Crystal	Symmetry	Theory	Average volume per atom [A^3/atom]	measured
monoclinic CoLaO3	C2/c, #15	r²SCAN+U	11.9	volume 11.11 Å³/atom (diffraction)
half-Heusler PbPtZr	-	r2SCAN	22.5	-